Calculated properties

CeMoO₄Cl (space group Pc) was studied in PBEsol, where its cell volume per atom equals 15.0 Å^3/atom. Experimentally, it has a volume of 15.71 Å³/atom (297 K, diffraction).
Within rVV10, YAB (YAl₃(BO₃)₄) (space group R32) is found to have a cell volume per atom of 9.3 Å^3/atom. In experiments on it, the volume is 9.03 Å³/atom (diffraction).
monoclinic double perovskite Sr₂InNbO₆ was studied in PBE, where its cell volume per atom equals 13.8 Å^3/atom. Measurements on it find a volume of 13.35 Å³/atom (diffraction).
Within B3LYP, Sm₂Ti₂O₅S₂ (space group I4/mmm) is found to have a cell volume per atom of 15.7 Å^3/atom. Measurements on it find a volume of 15.22 Å³/atom (diffraction).